According to HSE06 hybrid DFT, LiLa2CuO2Se2 (P-4m2) has a computed Eg (direct) of 3.084 eV. According to r2SCAN+D3(BJ), GaBNAs (Amm2) (on the lattice of AlBNAs) has a computed Eg (direct) of 1.912 eV. Experimentally, KBiSe2 (alloy, Fm-3m) has a band gap of 0.84 eV (diffuse reflectance). According to HSE06 hybrid DFT, KBiSe2 (potassium bismuth selenide) (R3m) has a computed Eg (direct) of 2.082 eV. In the lab, Al0.5In0.5N (alloy, wurtzite, P63mc) shows an optical gap of 2.56 eV (film, sputtered on sapphire, degenerate n-type 10^20-10^21 cm-3, Burstein-Moss shifted). According to GW (G₀W₀@HSE06), InAlN2 (indium aluminum nitride) (R3m) (+1.6% biaxial strain in the (10-10) plane, other dimensions held) has a computed Eg (direct) of 2.048 eV. According to HISS, AgTaO3 (silver tantalum oxide) (C2/m) (+1.6% biaxial strain in the (010) plane) has a computed Eg (direct) of 3.926 eV. At the DD-PBE0 level, Ag3SnF7 (Cm) (at 4 GPa) shows a computed Eg (direct) of 3.956 eV. At the DD-r2SCANH level, YGaF6 (Fm-3m) (-2% biaxial strain in the (001) plane) shows a computed Eg (direct) of 13.24 eV. According to DD-RSH-CAM, Sr2ThLi2S5 (strontium thorium lithium sulfide) (C2/m) has a computed Eg (direct) of 3.266 eV. At the WC level, ScGaAlN3 (scandium gallium aluminum nitride) (Imm2) (+0.75% uniaxial strain along [010]) shows a computed Eg (direct) of 2.022 eV. At the HISS level, Cu3AgCl4 (copper silver chloride) (I-42m) shows a computed Eg (direct) of 2.899 eV, a harmonic mean of the directional hole effective masses of 1.117 m₀, a G_VRH of 8.20 GPa, a VRH-averaged elastic modulus E of 23.13 GPa, a C11 of 50.08 GPa and a C12 of 40.43 GPa. According to HSE12, GaAl2BP4 (R3m) has a computed Eg (direct) of 1.998 eV. According to HSE06+D3(BJ), Zr2SnS2Se4 (P3m1) (+2.4% uniaxial strain along [11-20], other dimensions held) has a computed Eg (direct) of 1.540 eV, a ΔE vs. the undeformed cell of 5.184 meV per atom and a uniaxial stress σ (positive in tension) of 2.985 GPa. Experimentally, unstrained TiO2 (anatase, I41/amd) has a smallest direct gap of 3.98 eV (experiment quoted from earlier work). According to GFN1-xTB (tight binding), anatase (TiO2) (+0.8% uniaxial strain along [001]) has a computed Eg (direct) of 1.784 eV. According to r2SCAN meta-GGA, Ga7PSb6 (I-4m2) has a computed Eg (direct) of 0.412 eV. When Si0.2Ge0.8 (hexagonal (lonsdaleite, 2H) random alloy, P63/mmc) is measured, the band gap is 0.57 eV (nanostructure, 4 K, photoluminescence). According to r2SCAN meta-GGA, Ge4Si (R3m) has a computed Eg (direct) of 0.674 eV. At the HSE06 hybrid DFT level, half-Heusler ZrCoBi (+2% uniaxial strain along [110]) shows a computed Eg (direct) of 2.284 eV. According to WC, NaLi3B2F10 (C2/m) (-0.5% biaxial strain in the (001) plane) has a computed Eg (direct) of 7.622 eV. According to WC, BaCa2As2 (barium calcium arsenide) (P-3m1) has a computed Eg (direct) of 1.403 eV. According to CAM-B3LYP, Cd3Hg2S5 (cadmium mercury sulfide) (R3m) has a computed Eg (direct) of 3.587 eV. At the DD-r2SCANH level, PtSn2S3Se3 (P3m1) shows a computed Eg (direct) of 2.018 eV. According to HSE06 hybrid DFT, InAlBP3 (Pmn21) has a computed Eg (direct) of 1.224 eV. At the B3LYP level, Cd3Zn3S2Se4 (P3m1) shows a computed Eg (direct) of 1.913 eV. According to HSEsol, CaNb2O6 (calcium niobium oxide) (C2/m) (-1% biaxial strain in the (001) plane) has a computed Eg (direct) of 5.365 eV, a ΔE vs. the undeformed cell of 1.978 meV per atom and a mean in-plane normal stress in the tension-positive convention of -2.369 GPa. According to HSE06 hybrid DFT, GeSi5C6 (P31m) (on the lattice of SnSi5C6) has a computed Eg (direct) of 3.327 eV. According to HISS, ZnGa6SnN8 (P-42m) (on the lattice of ZnAl6SnN8) has a computed Eg (direct) of 3.235 eV. At the DD-r2SCANH level, RbLiCd3O4 (rubidium lithium cadmium oxide) (Cm) (+0.5% uniaxial strain along [010]) shows a computed Eg (direct) of 2.872 eV. Measurements on GaP (P63mc) find a band gap of 2.19 eV (nanostructure, film, 10 K, photoluminescence excitation). According to sX-LDA, 2H-GaP (+0.5% biaxial strain in the (11-20) plane) has a computed Eg (direct) of 1.783 eV. Measurements on unstrained Sc2Se3 (Fddd) find a band gap of 2.13 eV. At the HSE06+D3(BJ) level, Sc2Se3 (scandium selenide) (P-3m1) (on the lattice of Sc2S3) shows a computed Eg (direct) of 2.560 eV. According to optB88-vdW, K2BaTa2O7 (potassium barium tantalum oxide) (I4/mmm) (at 16 GPa) has a computed Eg (direct) of 2.600 eV. According to DD-r2SCANH, MgCN2 (R-3m) (-1% uniaxial strain along [0001]) has a computed Eg (direct) of 7.186 eV. As measured, unstrained Sb2S3 (Pnma) has a smallest direct gap of 1.72 eV (single crystal, optical absorption). At the HSE06+D3(BJ) level, Sb2S3 (P21/c) (-1.6% biaxial strain in the (010) plane) shows a computed Eg (direct) of 2.231 eV. Experiment gives CsK2Sb (Fm-3m) a band gap of 1.0 eV (cubic, p-type photocathode). At the HSEsol level, cubic CsK2Sb shows a computed Eg (direct) of 1.494 eV.